First-principles data

MgBeGe2P4 [I-4, tetragonal] / MS1 / reciprocal of the direction-averaged inverse hole effective mass 0.351 m₀
Mo2RuRh3Si2 [I4mm, tetragonal], -1.6% uniaxial strain along [110] / DFT-PBEsol / volume 13 Å³ per atom
SrLa [P-3m1, trigonal], on the lattice of CaLa / WC / electronic density of states near the Fermi level (within about 0.2 eV) 1.345 states/eV per atom
LaCu2Ga3 [P6/mmm], +1.6% biaxial strain in the (10-10) plane, other dimensions held / r2SCAN+SOC / computed bandgap energy 0.0 eV
Ta8SiGe3 [P422, tetragonal] / DFT-PBEsol (remark: without LO-TO splitting) / top zone-centre optical mode 403 cm-1
Ba2GeS2Se2 [P21/m] / DFT-PBEsol / polycrystalline transverse sound velocity 1.866 km s⁻¹ / Θ_D (elastic) 203.3 K
HgSe (mercury(II) selenide) [P42/mnm, tetragonal] / DFT-r2SCAN / volume 31 Å³ per atom [experiment: HgSe (F-43m): volume 28.07 Å³/atom (diffraction)]
Hf2ZrS3Se3 [P3m1, trigonal], at 0.5 GPa / HSE06+D3 / computed E_g^dir 1.694 eV
NbPdAl [P63/mmc, hexagonal] / DFT-PBEsol / ρλ perpendicular to the c-axis 17.15 10⁻¹⁶ Ω m² / c-axis resistivity scaling figure of merit (ρ_0λ) 5.077 10⁻¹⁶ Ω m² / Poisson's ratio (Voigt–Reuss–Hill average) 0.359 / longitudinal sound velocity v_l (polycrystalline) 5.546 km s⁻¹ / polycrystalline transverse sound velocity 2.603 km s⁻¹ / Θ_D (elastic) 350.2 K
karrooite (magnesium dititanate) / SevenNet-0+D3(BJ) (machine-learned potential) / volume 11 Å³ per atom [experiment: volume 11.37 Å³/atom (diffraction)]
CaCdH2O2F2 [Pm] / DFT-r2SCAN (remark: without LO-TO splitting) / top zone-centre optical mode 3607 cm-1
BaLaCuS3 [Cmcm, orthorhombic] / DFT-HSE06 / volume 25 Å³ per atom
Sc3Bi2Se [Immm, orthorhombic] / DFT-HSE06 (remark: without LO-TO splitting) / top zone-centre optical mode 226 cm-1
Sc2TiAlO [P4/mmm, tetragonal] / SevenNet-0 (machine-learned potential) (remark: doubtful: it relaxed to a cell whose proportions differ from the given one's by over 8%) / bulk elastic modulus 95 GPa
InGa2PAs2 [I-4m2, tetragonal] / PET-OMat-S (machine-learned potential) / bulk elastic modulus 60 GPa
MgYGaO4 [Imma] / DFT-r2SCAN / density ρ 4.867 g/cm3 / average distance from each atom to its closest neighbor 1.973 Å / a 6.132 Å / b lattice parameter 6.348 Å / unit-cell edge length c 8.657 Å / mean distance between the yttrium site and the 6 closest atoms 2.226 Å